Calculated properties

| compound | space group | system | method | remark | result | observed |
|---|---|---|---|---|---|---|
| AlNi₄Y₂Si₃ | No. 115 | - | PET-OMat-S (machine-learned potential) | - | volume 15.2 Å³ per atom | - |
| TiPbO₃ | No. 167 | - | RPA@r2SCAN | - | formation energy -2.48 eV per atom | TiPbO3 (P4mm): formation enthalpy -1195 kJ/mol (298 K) |
| A15 Mo₃Si | No. 223 | - | DFT-r2SCAN | - | lattice constant a 4.890 Å; density 8.973 g/cm³; mean distance to the nearest neighbour 2.517 Å; shortest distance from Si to its first shell of neighbours 2.734 Å; longest distance from Si to its first shell of neighbours 2.734 Å | a = 4.89 Å, density 8.97 g/cm³ (cubic, theoretical density) |
| AlCo₃W₂ | No. 123 | using the Ti₂Co₃Al cell parameters | DFT-r2SCAN | - | mean distance to the nearest neighbour 2.535 Å; mean distance from the W site to its 14 nearest neighbours 2.727 Å | - |
| Rb2PbCl4 | C2/m | - | PET-OMat-S (machine-learned potential) | doubtful: it relaxed to a cell whose proportions differ from the given one's by over 8% | bulk modulus 13 GPa | - |
| MnNa₂S₂ | No. 72 | - | DFT-HSE06 | not the ground state; without LO-TO splitting | highest zone-center phonon 325 cm⁻¹ | - |
| Nb₄Ta₅ | No. 139 | - | PET-OMat-S (machine-learned potential) | without LO-TO splitting | highest zone-center phonon 171 cm⁻¹ | - |
| Pt₂Si | No. 139 | under biaxial strain of +3.6% in the (100) plane | PET-OMat-S (machine-learned potential) | - | volume 16.1 Å³ per atom | unstrained Pt2Si (I4/mmm): volume 15.49 Å³/atom (diffraction) |
| D03 Fe₃Ge | - | uniaxially strained by +0.5% along [111] | PBEsol+DMFT | - | largest lasting moment of a d shell in the paramagnet 2.353 μB; largest instantaneous moment of a d shell 2.609 μB | - |
| LiNaB₂C₂ | No. 187 | uniaxially strained by +1% along [0001] | CHGNet 0.3.0 (machine-learned potential) | - | volume 8.8 Å³ per atom | - |
| Al₂InTlPo₄ | No. 97 | - | DFT-HSE06 | - | lattice constant a 8.758 Å; lattice constant c 6.947 Å; density 7.537 g/cm³; mean distance to the nearest neighbour 2.924 Å | - |
| NiZnGe6N6 | Fm-3m | - | B3PW91 | - | calculated band gap 1.27 eV | - |
| InSiS3 | P-31m | - | HSE06+D3 | - | volume 22.3 Å³ per atom | - |
| Pt3HgIn2 | P4/mmm | +4.5% biaxial strain in the (001) plane | DFT-r2SCAN | - | strain normal to the (001) plane -8.070 % | - |
| NbHfF₆ | No. 225 | - | DFT-r2SCAN | doubtful: a missing or small moment may come from starting with too little spin, or none | density of states within about 0.2 eV of the Fermi level 1.346 states/eV per atom | - |
| hexagonal ZrO | No. 189 | - | DFT-PBEsol | - | calculated band gap 0.00 eV | - |
| Ni₆FeMn | No. 123 | under 4 GPa | DFT-PBEsol | - | density of states within about 0.4 eV of the Fermi level 0.923 states/eV per atom; spin polarisation near the Fermi level -13.94 %; largest spin moment on one atom 3.127 μB | - |
| Sc₂Mg₂O₅ | No. 194 | uniaxially strained by -3% along [11̄00] | DFT-HSE06 | - | volume 12.1 Å³ per atom | - |
| Ga₂Ca₃O₆ | No. 139 | - | DD-RSH-CAM | - | onset of strong absorption (10 per μm) 5.725 eV; reflectance at 589 nm 7.963 %; refractive index at 589 nm 1.786; extinction coefficient at 589 nm 0.000; refractive index at 193 nm 1.985; extinction coefficient at 193 nm 0.130 | - |
| Co₇Mo | No. 187 | - | optB86b-vdW | - | density of states within about 0.2 eV of the Fermi level 0.926 states/eV per atom; spin polarisation near the Fermi level -31.41 %; largest spin moment on one atom 1.549 μB | - |
| AuPd₂Pt | No. 123 | under biaxial strain of +2% in the (001) plane | DFT (LDA) | - | calculated band gap 0.00 eV | - |
| Sn₅S₂Se₃ | No. 139 | - | DFT-PBEsol | - | formation energy -0.44 eV per atom | - |
| CuAlSe2 | R3m | - | DFT-PBEsol | - | volume 21.6 Å³ per atom | CuAlSe2 (I-42d): volume 21.54 Å³/atom (diffraction) |
| Ni₃Co₄Ru | No. 12 | - | SevenNet-l3i5 (machine-learned potential) | - | lowest optical phonon at the zone centre (negative if imaginary) 92.84 cm⁻¹ | - |
| ZrPtCoSi₂ | No. 22 | - | r2SCAN+rVV10 | - | density of states within about 0.4 eV of the Fermi level 0.553 states/eV per atom | - |
| AgAlS2 | P3m1 | - | B3LYP | - | calculated band gap 3.01 eV | AgAlS2 (chalcopyrite, I-42d): band gap 3.13 eV |
| PbRhHf | No. 62 | uniaxially strained by -0.75% along [100] | DFT-r2SCAN | - | lattice constant a 6.894 Å; lattice constant b 4.276 Å; lattice constant c 8.197 Å; density 13.43 g/cm³; mean distance to the nearest neighbour 2.750 Å; shortest distance from Hf to its first shell of neighbours 2.733 Å | - |
| Ti₃Si₅Ge | No. 5 | - | DFT-PBEsol | - | elastic Debye temperature 689.5 K | - |
| Fe2NiB | I-4 | +1% uniaxial strain along [001], other dimensions held | DFT-r2SCAN | - | calculated band gap 0.00 eV | - |
| MgHg₃CdS₅ | No. 160 | under 1.5 GPa | MACE-MPA-0 (machine-learned potential) | - | volume 25.5 Å³ per atom | - |
| MoO₃ | No. 63 | +2% [100] uniaxial strain, lateral dimensions fixed | r2SCAN+rVV10 | - | energy relative to the unstrained cell 7.224 meV/atom; uniaxial stress, positive in tension 9.926 GPa | - |
| IrTa₉ | No. 12 | - | DFT-PBEsol | - | formation energy -0.17 eV per atom | - |